Within LDA, PbSnSSe (Pmm2) (remark: without LO-TO splitting) is found to have a highest phonon wavenumber at q = 0 (without LO–TO splitting) of 143 cm-1. Within GGA-PBEsol, the Ta-Mo-Co compound TaMoCo2 (Cmmm) (+1.2% [001]/[100] shear strain) (remark: without LO-TO splitting) is found to have a highest phonon wavenumber at q = 0 (without LO–TO splitting) of 265 cm-1. Within GGA-PBE, calcium cyanamide (CaCN2) (R-3m) (+3% [0001]/[1-100] shear strain) (remark: without LO-TO splitting) is found to have a highest phonon wavenumber at q = 0 (without LO–TO splitting) of 2049 cm-1. Experiment gives unstrained CaCN2 (R-3m) a highest zone-centre phonon of 2031 cm⁻¹ (powder, IR absorption). beta-Sn3N4 (P63/m) was studied in MACE-MPA-0 (machine-learned potential) (remark: without LO-TO splitting), where its highest phonon wavenumber at q = 0 (without LO–TO splitting) equals 705 cm-1. Within r2SCAN+D3(BJ), wurtzite InAs (P63mc) (remark: without LO-TO splitting) is found to have a highest phonon wavenumber at q = 0 (without LO–TO splitting) of 217 cm-1. Experimentally, InAs (P63mc) has a highest zone-centre phonon of 217.2 cm⁻¹ (nanostructure, 78 K, Raman scattering). In2SbBi (P4mm) (6 GPa) was studied in PBE+D3(BJ) (remark: without LO-TO splitting), where its highest phonon wavenumber at q = 0 (without LO–TO splitting) equals 141 cm-1. the barium hafnium oxide Ba2HfO4 (I4/mmm) (uniaxial [001] strain of -3%, laterally clamped) was studied in GGA-PBEsol (remark: without LO-TO splitting), where its highest phonon wavenumber at q = 0 (without LO–TO splitting) equals 599 cm-1. rocksalt zirconium carbide (20 GPa) was studied in GGA-PBEsol (remark: without LO-TO splitting), where its highest phonon wavenumber at q = 0 (without LO–TO splitting) equals 506 cm-1. Measurements on ZrC (Fm-3m) at ambient pressure find a zone-centre TO phonon of 13 THz (zone-centre optical mode, TO and LO not distinguished). Within PET-MAD-S 1.6+D3(BJ) (machine-learned potential), W4Se7Te (P3m1) (remark: without LO-TO splitting) is found to have a highest phonon wavenumber at q = 0 (without LO–TO splitting) of 311 cm-1. GaInAsN (R3m) was studied in PET-MAD-S 1.6 (machine-learned potential) (remark: without LO-TO splitting), where its highest phonon wavenumber at q = 0 (without LO–TO splitting) equals 508 cm-1. Within PET-OMAD-S (machine-learned potential), Ge3Si (P-3m1) (ε_biax = +2% in the (11-20) plane, all other strains zero) (remark: without LO-TO splitting) is found to have a highest phonon wavenumber at q = 0 (without LO–TO splitting) of 372 cm-1. Within GGA-PBEsol, the scandium gallium nitride ScGaN2 (R-3m) (remark: without LO-TO splitting) is found to have a highest phonon wavenumber at q = 0 (without LO–TO splitting) of 637 cm-1.